Computed values

Experiment gives Ni0.5Pt0.5 (alloy, Fm-3m) an ordered moment of 0.28 μB (for Ni, magnetic diffuse neutron scattering). GGA-PBEsol predicts that L10 PtNi (spins alternating (100) planes) has a near-Fermi-level density of states (DOS, window half-width ≈ 0.4 eV) of 1.724 states/eV per atom, a maximum atom-resolved spin moment of 0.000 Bohr magnetons and a total energy minus that of the run with ferromagnetic starting moments of 17.88 meV per Ni atom. Experiment gives TiCaO3 (Pnma) at ambient pressure a volume of 11.18 Å³/atom (298 K, diffraction). rigid-ion Morse (force field) predicts that cubic TiCaO3 (Pm-3m, #221) (at 8 GPa) has a cell volume per atom of 10.9 Å^3/atom. rev-vdW-DF2 gives Sr2ZrTiO6 (I4/m) (remark: doubtful) a hole eff. mass (directional harmonic avg.) of 1.844 m_e. r²SCAN predicts that TaCoPbO5 (C2/c, #15) has a computed lowest unoccupied minus highest occupied band energy on the Brillouin-zone sampling grid (can exceed the band gap, 0 if smaller than 0.1 eV) of 0.47 eV. PBE+U gives InFe6O8 (Fm-3m, #225) an a-axis length of 9.571 Å. EAM (force field) predicts that gamma′-AlNi3 has a cell volume per atom of 12.1 Å^3/atom. MACE-MPA-0 (machine-learned potential) gives TaAs (P63mc, #186) a cell volume per atom of 18.8 Å^3/atom. GGA-PBE gives ordered Ga0.5Al0.5P (P-4m2, #115) (+1.6% uniaxial strain along [100], other dimensions held) (remark: without LO-TO splitting) a highest phonon wavenumber at q = 0 (without LO–TO splitting) of 418 1/cm. PBE+U predicts that Na2FeP2O7 (P-421m) has a cell volume per atom of 13.7 Å^3/atom. As measured, Co2Ge (P63/mmc) has a = 3.92, c = 5 Å (NiAs type) and a density of 8.91 g/cm³ (hexagonal, theoretical). GGA-PBEsol gives Ni2In-type Co2Ge an a-axis length of 3.948 Å, a c of 4.930 Å, a theoretical density of 9.506 g/cm3 and a mean distance to the closest neighbouring atom of 2.341 Å. rev-vdW-DF2 predicts that MoSnS2Se2 (P3m1, #156) has a ΔH_f of -0.40 eV/atom. When InTe (P63/mmc) is measured, the band gap is 1.8 eV (film, 2 layers, scanning tunnelling spectroscopy). GW (G0W0@PBE) gives InTe (P63/mmc) (remark: doubtful: the step to a band edge, which was taken from another method's bands, may not hold here) a computed direct band gap of 0.838 eV. PET-OMat-S (machine-learned potential) gives PtRu2 (P-62m, #189) a ΔH_f of 0.05 eV/atom. PET-OMat-S (machine-learned potential) predicts that NiCoMo2Si2 (R-3m, #166) has a lowest zone-center optical phonon frequency (negative if imaginary) of 124.5 1/cm. In experiments on Nb (cubic, Im-3m) at ambient pressure, the melting point is 2468 °C, or 2741 K. GGA-PBEsol gives Nb (Im-3m) (at 2 GPa) a near-Fermi-level density of states (DOS, window half-width ≈ 0.2 eV) of 1.447 states/eV per atom, an avg. Fermi velocity v_F of 5.847 10⁵ m/s and a melting temperature T_m of 2729 K. Experiment gives Ag (Fm-3m) a plasma energy of 9 eV. LDA gives Ag (Fm-3m) an avg. Fermi velocity v_F of 14.17 10⁵ m/s, an isotropically averaged Drude plasma energy of 9.223 eV and a bulk resistivity × MFP, directional mean of 8.318 10⁻¹⁶ Ω m².